r²SCAN gives Rh8FeCo (space group Cmmm) a cell volume per atom of 13.4 Å^3/atom.
PBEsol gives TiNiCo2 (space group P4/mmm, tetragonal) (same cell size and shape as TiRhCo2) a second-order elastic constant C12 of 126.2 GPa, a second-order elastic constant C13 of 121.0 GPa, a second-order elastic constant C33 of 225.2 GPa, a second-order elastic constant C44 of 122.4 GPa, a largest single-site spin moment (m_max) of 1.001 μ_B and a νH of 0.266.
MACE-MPA-0 (machine-learned potential) gives Li4UO5 (space group I4/m, tetragonal) (biaxially strained by +2.25% in the (001) plane, cell otherwise fixed) (remark: without LO-TO splitting) a maximum zone-center phonon frequency (no LO-TO splitting) of 686 cm⁻¹.
SevenNet-l3i5+D3(BJ) (machine-learned potential) gives CuAlSSe (space group Pc, monoclinic) (P1 ordering, 50% unlike pairs) a G_Hill of 27.29 GPa, a VRH Young's modulus of 73.25 GPa, a maximum phonon frequency at Γ (simulation cell) of 429.1 cm⁻¹, a ΔE relative to the I212121 configuration of -2.662 meV/atom, a νH of 0.342 and a polycrystalline P-wave velocity of 5.159 km/s.
WC predicts that Fe2Cu3Ge (space group P6_3/mmc, hexagonal) has a calculated band gap of 0.00 eV.
rev-vdW-DF2 gives HfSe2 (space group Pnma) a G_Hill of 31.38 GPa, a VRH Young's modulus of 84.59 GPa, a νH of 0.348, a polycrystalline P-wave velocity of 3.845 km/s, a polycrystalline transverse sound velocity of 1.858 km/s and a θD from elastic constants of 227.2 K.
HSE06 predicts that Ga2In3N5 (space group C2/m, monoclinic) has a calculated lowest direct bandgap of 2.191 eV.
r²SCAN predicts that Pt5CuP (space group P4/mmm, tetragonal) (under biaxial strain of +0.75% in the (001) plane) has a (001) out-of-plane strain of -0.833 %.
optB88-vdW predicts that KZnBi (space group P4/nmm, tetragonal) has a lowest optical phonon frequency at Γ (imaginary shown as negative) of 29.20 cm⁻¹.
r²SCAN predicts that TaW2 (space group Fd-3m, cubic) has a D(E) averaged from about 0.2 eV below to about 0.2 eV above EF of 0.767 states/eV per atom, a G_Hill of 93.09 GPa, a VRH Young's modulus of 250.5 GPa, a second-order elastic constant C11 of 362.6 GPa, a second-order elastic constant C12 of 223.8 GPa and a second-order elastic constant C44 of 113.3 GPa.
HSE06 gives NiCuAl2 (space group P4/mmm) a cell volume per atom of 12.4 Å^3/atom.
rVV10 gives C18H8N4O2 (space group C2/m, monoclinic) (at 2 gigapascals) (remark: doubtful) a me* of 1.21 m₀.
optB88-vdW gives HfTiW2Si4 (space group Pmmm, orthorhombic) a D(E) averaged from about 0.2 eV below to about 0.2 eV above EF of 0.536 states/eV per atom.
LDA gives Sc4Te3Se (space group Cmmm, orthorhombic) (ε = +2.4% along [100], all other strain components zero) a D(E) averaged from about 0.2 eV below to about 0.2 eV above EF of 0.691 states/eV per atom.
PBEsol predicts that BaTiSe3 (space group P3m1) has a lattice parameter a of 4.523 angstrom, a c-axis length of 7.372 angstrom, a volumetric mass density of 5.367 g/cm³, a mean nearest-neighbour (NN) spacing of 2.694 angstrom, a distance from barium to the closest atom in its first coordination shell of 3.134 angstrom and a maximum distance from Ba to its first-shell neighbors of 3.380 angstrom.
GFN1-xTB (tight binding) gives 1T-niobium diselenide (ε = +2.4% along [11-20], all other strain components zero) a calculated band gap of 0.00 eV. As measured, unstrained NbSe2 (P63/mmc) has a band gap of 0 eV (a metal, no gap).
r²SCAN predicts that V2CO (space group P6_3/mmc, hexagonal) has a lattice parameter a of 2.939 angstrom, a c-axis length of 9.766 angstrom, a volumetric mass density of 5.904 g/cm³, a mean nearest-neighbour (NN) spacing of 2.042 angstrom, a distance from vanadium to the closest atom in its first coordination shell of 1.988 angstrom and a maximum distance from V to its first-shell neighbors of 2.203 angstrom.
EAM (force field) predicts that Ta7W (space group R-3m) has a G_Hill of 76.17 GPa, a VRH Young's modulus of 203.4 GPa, a second-order elastic constant C11 of 317.3 GPa, a second-order elastic constant C12 of 156.7 GPa, a second-order elastic constant C13 of 144.1 GPa and a second-order elastic constant C33 of 325.6 GPa.
HSE06 gives Pb2Se3 (space group R-3c) (-0.5% biaxial strain in the (0001) plane) a calculated band gap of 0.00 eV.
PBEsol+SOC predicts that Ni7Zn (space group Fm-3m, cubic) has a D(E) averaged from about 0.2 eV below to about 0.2 eV above EF of 1.255 states/eV per atom, a largest single-site spin moment (m_max) of 0.455 μ_B and a largest magnitude of the atomic orbital moment μL of 0.038 μ_B.
PET-MAD-S 1.6 (machine-learned potential) predicts that Ta4VWMn2 (space group P4/mmm, tetragonal) (under biaxial strain of +1% in the (001) plane) has a total energy per atom referenced to zero strain of 4.237 meV/atom and a mean biaxial stress (tension positive) of 4.399 GPa.
PBEsol predicts that CoSnF6 (space group I4/m, tetragonal) (AFM, alternating (001) planes) (remark: doubtful: the run may have ended in a false, metastable or unconverged electronic or spin state) has a ΔE vs. the FM-initialized calculation of -10.89 meV per Co atom.
r²SCAN gives SnGe2SiSe8 (space group P-4, tetragonal) an E_f of -0.38 eV atom⁻¹.
PBEsol+DMFT gives CaSb2RuO6 (space group R3, rhombohedral) (ε_[0001] = -3%, uniaxial) a highest long-lived on-site d-electron moment in the paramagnetic (PM) phase of 1.703 μ_B and a largest equal-time local magnetic moment of any d shell of 2.037 μ_B.